Q: What does r²SCAN give for Hf9Ti3Os8Pd8 [C2/m]?
A: The volume is 16.4 Å³/atom.

Task: estimate the r²SCAN result for Y2NiSi3 (yttrium nickel silicide) [#59].
Answer: volume 18.0 Å³/atom

Q: What does r²SCAN give for RbZr2Ir3Pd2Al2As2 [#194]?
A: The volume is 19.0 Å³/atom.

Task: estimate the r²SCAN result for Ni2ZrSi (nickel zirconium silicide) [#194].
Answer: volume 13.7 Å³/atom

Task: estimate the HSE06 result for Gd2BeO4 (gadolinium beryllium oxide) [#62].
Answer: volume 13.6 Å³/atom

Q: What does r²SCAN give for Hf2AlSi3 [Amm2]?
A: The volume is 16.5 Å³/atom.

Task: estimate the r2SCAN+rVV10 result for Ag2Cd2Be2AlBS8 [#81].
Answer: volume 18.6 Å³/atom

Task: estimate the r²SCAN result for Al28SiC20 [C2/m].
Answer: volume 11.8 Å³/atom

Q: What does r2SCAN+rVV10 give for LaGdBi30O16Se32 [#6]?
A: The volume is 23.9 Å³/atom.

Q: What does r2SCAN+rVV10 give for Sr3Mg5Se8 (strontium magnesium selenide) [#166]?
A: The volume is 23.8 Å³/atom.

Q: What does r²SCAN give for Ho3Cu3AlSi2 [Amm2]?
A: The volume is 17.8 Å³/atom.

Task: estimate the HSE06 result for layered lithium niobite.
Answer: volume 9.4 Å³/atom
In the lab, it shows a volume of 9.66 Å³/atom (diffraction).